First-principles data

| crystal | space group | system | method | volume per atom [A^3/atom] | experiment |
|---|---|---|---|---|---|
| Ba2Zr2N3F3 | P-4m2 | - | PET-MAD-S 1.6+D3(BJ) (machine-learned potential) | 15.7 | - |
| hexagonal sodium antimonide | - | - | WC | 29.3 | volume 29.48 Å³/atom (diffraction) |
| CoNi3Si8 | Pm-3m | biaxially strained by -1% in the (111) plane | DFT (PBE) | 13.0 | - |
| InPS4 | I-4 | biaxially strained by +2% in the (001) plane | SevenNet-0 (machine-learned potential) | 26.0 | unstrained InPS4 (I-4): volume 23.87 Å³/atom (diffraction) |
| MgBi | P-6m2 | biaxially strained by -1% in the (0001) plane | DFT-LDA | 26.2 | - |
| HfSSe | P-3m1 | ordered, space group P-3m1, 38% unlike pairs | PBE+D3(BJ) | 22.9 | - |
| InGaNAs | P3m1 | - | PET-OMAD-S (machine-learned potential) | 18.9 | - |
| γ′-Fe4C | - | biaxially strained by +3% in the (001) plane | PET-OMat-S (machine-learned potential) | 11.0 | - |
| Ge5Se4Te | C2/m | - | DFT (PBEsol) | 22.2 | - |
| Ga3AlO6 | Cm | -1% uniaxial strain along [010] | GFN1-xTB (tight binding) | 11.1 | - |
| W3GeSi5 | Fmm2 | uniaxially strained by -3% along [001] | r2SCAN meta-GGA | 13.4 | - |
| HfTa | R-3m | - | DFT-LDA | 19.0 | - |